Formula & Space group & System & Functional & Result & experimental value \\
\hline
Sc2Zn(010) slab & Cmcm & - & r2SCAN & work function 3.69 eV & - \\
Fe13Pt3 & Pm-3m & - & r2SCAN & volume 12.7 Å³ per atom & - \\
calcite-type VBO3 & R-3c & - & r2SCAN+U & energy of formation -2.64 eV per atom & - \\
Zr2S3 & C2/m & - & PBEsol & bulk modulus 85 GPa & - \\
Cd2MnTe3 & I-4m2 & - & r2SCAN+rVV10 & shear modulus 13 GPa; Young's modulus 35 GPa & - \\
PrMn2Si2(105) slab & I4/mmm & - & r2SCAN & work function 3.58 eV & - \\
Fe5Co2 & R-3m & - & r2SCAN & net moment 2.47 μB per atom & - \\
hexagonal Mn5Si3 & - & - & PBEsol+DMFT at 600 K with a fixed double counting & magnetic ions' share of the states at the poorer edge of the gap by DMFT, taken as 0 if there is no gap or a wide band sets it 0.00 %; mean lasting moment of the Mn atoms by DMFT 2.06 μB & - \\
Ti2MoCu & P4/mmm & - & r2SCAN & shear modulus 40 GPa; Young's modulus 111 GPa & - \\
CoNb3S6 & P6322 & - & r2SCAN & largest atomic moment 2.09 μB; magnetisation 0.00 T; size of the spin polarisation at Fermi level 0.00 %; lead of parallel spins over the best other order -10 meV per magnetic atom & ordered moment = 1.64 μB (for Co, 10 K, powder neutron diffraction) \\
ScCoAl & Cmcm & - & r2SCAN & net moment 0.00 μB per atom & - \\
PrSn2 & Cmmm & (131) surface & r2SCAN+rVV10 & work function 3.67 eV & - \\
PbSiO4 & I-4 & - & AFQMC on cohesion (against r2SCAN) & correction by AFQMC to the cohesive energy 0.10 eV per atom & - \\
AlTa3O9 & C2/c & - & derived from G0W0@HSE06 & widening of HSE06's gap by G0W0 1.15 eV & - \\
Mg5CdO6 & C2/m & - & r2SCAN & bulk modulus 161 GPa & - \\
CaV3O8 & Cm & - & r2SCAN & density 3.44 g/cm³; energy above competing phases 119 meV/atom; cohesive energy 5.89 eV/atom & - \\
Ti6PdIn & Pm-3 & (211) surface & r2SCAN & work function 3.74 eV & - \\
SiClF3(10-2) slab & P21 & - & r2SCAN+rVV10 & surface energy 0.10 J/m² & - \\
P2Br4(001) slab & P-1 & - & r2SCAN+D4 & surface energy 0.09 J/m² & - \\
Sc4Ga2O9 & P21/c & - & r2SCAN & energy of formation -3.18 eV per atom & - \\
Mg3In & P63/mmc & - & r2SCAN & volume 22.2 Å³ per atom & - \\
Heusler Rh2MnSn & Fm-3m & - & r2SCAN & density 10.31 g/cm³; cohesive energy 4.94 eV/atom; states at Fermi level 0.29 per eV per atom & - \\
FeGa(02-21) slab & R-3m & - & r2SCAN & surface energy 1.60 J/m² & - \\
CaYNi(010) slab & Cmcm & NM calculation & r2SCAN & surface energy 0.45 J/m² & - \\